Computed values

crystal; symmetry; system; functional; remark; result; measured
NaKO; R3m; -; PBEsol; doubtful; lattice constant c 12.53 Å; -
CsCO3; R-3c; -; r2SCAN; doubtful; lattice constant c 22.88 Å; -
TiO2 (titanium oxide); No. 59; -; PBEsol; doubtful; "lattice constant c 6.268 Å; mean distance from the Ti site to its 7 nearest neighbours 2.130 Å"; -
Mn3RhAs (manganese rhodium arsenide); No. 115; -; PBEsol; doubtful; lattice constant c 5.604 Å; -
alpha-Sr2VO4; No. 139; (100) in-plane biaxial strain of +0.8%; r2SCAN; -; "lattice constant c 12.81 Å; density 5.214 g/cm³; mean distance to the nearest neighbour 2.106 Å; shortest distance from Sr to its first shell of neighbours 2.517 Å; longest distance from Sr to its first shell of neighbours 2.690 Å; strain normal to the (100) plane -0.520 %"; unstrained Sr2VO4 (tetragonal, I4/mmm): a = 3.834, c = 12.57 Å (polycrystal, powder X-ray diffraction)
GaS (gallium sulfide); No. 166; uniaxial [11-20] strain of -1%; r²SCAN+D3(BJ); -; "lattice constant c 23.21 Å; density 3.953 g/cm³; mean distance to the nearest neighbour 2.322 Å; shortest distance from S to its first shell of neighbours 2.322 Å; longest distance from S to its first shell of neighbours 2.330 Å; mean transverse strain 0.205 %"; "unstrained GaS (3-layer polytype, R-3m): a = 3.605, c = 23.45 Å (powder X-ray diffraction); unstrained GaS (P63/mmc): density 3.86 g/cm³ (298 K)"
TiSi2C3; P3m1; -0.5% biaxial strain in the (10-10) plane; r2SCAN; -; "lattice constant c 7.829 Å; density 3.474 g/cm³; mean distance to the nearest neighbour 1.905 Å; shortest distance from Ti to its first shell of neighbours 1.981 Å; longest distance from Ti to its first shell of neighbours 2.072 Å; strain normal to the (10-10) plane 0.243 %"; -
rhombohedral KNbO3; R3m; -0.75% uniaxial strain along [1-100]; r2SCAN; -; "lattice constant c 6.987 Å; density 4.599 g/cm³; mean distance to the nearest neighbour 2.065 Å; shortest distance from Nb to its first shell of neighbours 1.874 Å; longest distance from Nb to its first shell of neighbours 2.183 Å; mean transverse strain 0.338 %"; unstrained KNbO3 (rhombic, Amm2): density 4.64 g/cm³
NbF4 (niobium fluoride); No. 139; uniaxial [100] strain of +1%; r²SCAN+rVV10; -; "lattice constant c 7.794 Å; density 4.309 g/cm³; mean distance to the nearest neighbour 1.942 Å; shortest distance from F to its first shell of neighbours 1.874 Å; longest distance from F to its first shell of neighbours 2.055 Å; mean transverse strain -0.042 %"; "unstrained NbF4 (I4/mmm): density 4.01 g/cm³ (powder, directly observed density); unstrained NbF4 (tetragonal SnF4 type, I4/mmm): a = 4.08, c = 8.16 Å (X-ray diffraction)"
Ag2 As1 Cu1 Te4; No. 82; (110) in-plane biaxial strain of +1%; r2SCAN; -; "lattice constant c 12.01 Å; density 5.979 g/cm³; mean distance to the nearest neighbour 2.622 Å; shortest distance from As to its first shell of neighbours 2.662 Å; longest distance from As to its first shell of neighbours 2.671 Å; strain normal to the (110) plane -0.953 %"; -
infinite-layer LaNiO2; -; (100) in-plane biaxial strain of -1%; PBEsol; -; "lattice constant c 3.322 Å; density 7.636 g/cm³; mean distance to the nearest neighbour 2.085 Å; shortest distance from O to its first shell of neighbours 1.922 Å; longest distance from O to its first shell of neighbours 1.955 Å; strain normal to the (100) plane 0.728 %"; unstrained LaNiO2 (infinite-layer tetragonal, P4/mmm): a = 3.958, c = 3.363 Å (300 K, powder XRD)
hexagonal NbB2; -; (10-10) in-plane biaxial strain of +0.8%; r2SCAN; -; "lattice constant c 3.349 Å; density 6.785 g/cm³; mean distance to the nearest neighbour 2.005 Å; shortest distance from Nb to its first shell of neighbours 2.447 Å; longest distance from Nb to its first shell of neighbours 2.458 Å; strain normal to the (10-10) plane -0.388 %"; "unstrained NbB2 (AlB2 type, P6/mmm): a = 3.086, c = 3.306 Å (X-ray diffraction); unstrained NbB2 (hexagonal, P6/mmm): density 6.97 g/cm³"
cinnabar (HgS); -; -; r²SCAN+D3(BJ); -; "lattice constant c 9.556 Å; density 8.000 g/cm³; mean distance to the nearest neighbour 2.388 Å; shortest distance from Hg to its first shell of neighbours 2.388 Å; longest distance from Hg to its first shell of neighbours 2.388 Å"; a = 4.15, c = 9.5 Å (cinnabar), density 8.1 g/cm³ (trigonal, red, 293 K)
GeS2O8; C2/m; -; r²SCAN+D3(BJ); -; "lattice constant c 4.445 Å; density 3.184 g/cm³; mean distance to the nearest neighbour 1.517 Å; β of the conventional cell 97.57 °; mean distance from S to its 4 nearest neighbours 1.497 Å"; GeS2O8 (phase not stated): density 3.92 g/cm³
ordered AuGe0.5Si0.5S2; No. 42; -; r2SCAN; doubtful: two programs disagree under PBEsol; lattice constant c 10.91 Å; -
tetragonal BaO2; -; uniaxial [100] strain of -3%; r2SCAN; doubtful: two programs disagree under PBEsol; lattice constant c 6.881 Å; unstrained BaO2 (I4/mmm): a = 3.802, c = 6.779 Å (diffraction)